Within HSE06 hybrid DFT, Ag2BaO3SeSi [Cmm2, #35] ((100) plane strained biaxially by +1%) is found to have a calculated band gap of 1.23 eV. Within HSE06 hybrid DFT, AsNi5Pb [P4/mmm, #123] (fixed Ni5GeAs cell) is found to have a calculated band gap of 0.00 eV. MnNi3Se2Te2 [Cmm2, #35] was studied in DFT-LDA, where its calculated band gap equals 0.00 eV. Ag2SiO3 [P212121] was studied in B3LYP, where its calculated band gap equals 2.43 eV. As measured, Ge2Sc (Cmcm) has a band gap of 0 eV (a metal, no gap). Within GAM, Ge2Sc [Cmcm, #63] (remark: doubtful: it relaxed to a cell whose proportions differ from the given one's by over 8%) is found to have a calculated band gap of 0.00 eV. Ga3AlBN5 [R3m] was studied in DFT-LDA, where its calculated band gap equals 2.68 eV. Within mBEEF, Ba3La4O9 [R3] is found to have a calculated band gap of 3.69 eV. C6GeSi5 [P-4m2, #115] (fixed SnSi5C6 cell) was studied in MN12-SX, where its calculated band gap equals 2.36 eV.